Al₂PAs (#156), +1.2% biaxial strain in the (11-20) plane by PBEsol (remark: without LO-TO splitting) -> highest optical phonon frequency at Γ 404 1/cm
Heusler TiNi₂Ga by PBEsol (remark: without LO-TO splitting) -> highest optical phonon frequency at Γ 256 1/cm
CsCl-type YTl by LDA (remark: without LO-TO splitting) -> highest optical phonon frequency at Γ 106 1/cm
W₃Ta (#131) by r2SCAN (remark: without LO-TO splitting) -> highest optical phonon frequency at Γ 249 1/cm
Li₂AuIn (#216) by PBEsol (remark: without LO-TO splitting) -> highest optical phonon frequency at Γ 357 1/cm
Mg₃NF₃ (#221), +2.4% biaxial strain in the (111) plane by PBEsol (remark: without LO-TO splitting) -> highest optical phonon frequency at Γ 555 1/cm
K₃Sb (#194) by PET-OMAD-S (machine-learned potential) (remark: without LO-TO splitting) -> highest optical phonon frequency at Γ 130 1/cm
diamond cubic Sn, +1% uniaxial strain along [111] by PBE (remark: without LO-TO splitting) -> highest optical phonon frequency at Γ 180 1/cm; vs lab value: Sn (alpha (diamond cubic), Fd-3m): highest zone-centre phonon 196.7 cm⁻¹ (film, 300 K, Raman mapping)
HfTaNb2C4 (I-4m2) by PET-OMAD-S (machine-learned potential) (remark: without LO-TO splitting) -> highest optical phonon frequency at Γ 641 1/cm
CaCN₂ (#166) by optB88-vdW (remark: without LO-TO splitting) -> highest optical phonon frequency at Γ 1994 1/cm; vs lab value: highest zone-centre phonon 2031 cm⁻¹ (powder, IR absorption)
MgGeSe3 (R-3) by PBEsol (remark: without LO-TO splitting) -> highest optical phonon frequency at Γ 262 1/cm
PbPtSeTe (#160) by PET-OMAD-S (machine-learned potential) (remark: without LO-TO splitting) -> highest optical phonon frequency at Γ 173 1/cm